Computed values

HfZr<sub>2</sub>N<sub>3</sub> (hafnium zirconium nitride) (space group P2/m), (001) in-plane biaxial strain of +1.5% | r²SCAN | cell volume per atom: 12.1 Å^3/atom
CSi<sub>3</sub> (space group R3m) | PET-MAD-S 1.6 (machine-learned potential) | cell volume per atom: 14.6 Å^3/atom
Ga<sub>7</sub>N<sub>3</sub>As<sub>3</sub>Sb (space group R3m) | PBE | cell volume per atom: 19.2 Å^3/atom
Hf4NbC5 (space group R-3m) | SevenNet-0 (machine-learned potential) | cell volume per atom: 12.3 Å^3/atom
ScTiO3 (space group R3m) | PBEsol | cell volume per atom: 11.8 Å^3/atom
CoAg (space group P63/mmc), no spin | PBE | cell volume per atom: 14.1 Å^3/atom
Ge2Si (space group I-4m2), +1% biaxial strain in the (110) plane | PET-MAD-S 1.6 (machine-learned potential) | cell volume per atom: 22.1 Å^3/atom
Co<sub>2</sub>NiSi<sub>6</sub> (cobalt nickel silicide) (space group I4/mmm), (001) in-plane biaxial strain of -1.2% | PET-OMat-S (machine-learned potential) | cell volume per atom: 12.8 Å^3/atom
α-LiMgP, +1% strain applied along the [110] axis | r²SCAN | cell volume per atom: 18.0 Å^3/atom
Ru2TaSn (space group Fm-3m) | PBEsol | cell volume per atom: 15.8 Å^3/atom
Cd2SSe (space group C2/m), -1.5% biaxial strain in the (100) plane | PBE | cell volume per atom: 21.9 Å^3/atom
CsMn<sub>2</sub>O<sub>3</sub> (cesium manganese oxide) (space group R-3m) | PBE+U | cell volume per atom: 19.6 Å^3/atom
ZnMn<sub>2</sub>Se<sub>4</sub> (zinc manganese selenide) (space group Fd-3m), +1.5% strain applied along the [001] axis | SevenNet-l3i5 (machine-learned potential) | cell volume per atom: 21.9 Å^3/atom
intermetallic MoFe<sub>2</sub>Al (space group I4/mmm) | r²SCAN | cell volume per atom: 12.9 Å^3/atom
Cs<sub>4</sub>HfZrI<sub>12</sub> (cesium hafnium zirconium iodide) (space group R-3m), (10-10) in-plane biaxial strain of -2% | PET-OMat-S (machine-learned potential) | cell volume per atom: 47.0 Å^3/atom
zinc sulfide (space group P3m1), -3.6% strain applied along the [0001] axis | SevenNet-0 (machine-learned potential) | cell volume per atom: 19.9 Å^3/atom; vs observed: unstrained ZnS (10-layer polytype, P63mc): volume = 19.76 Å³/atom (diffraction)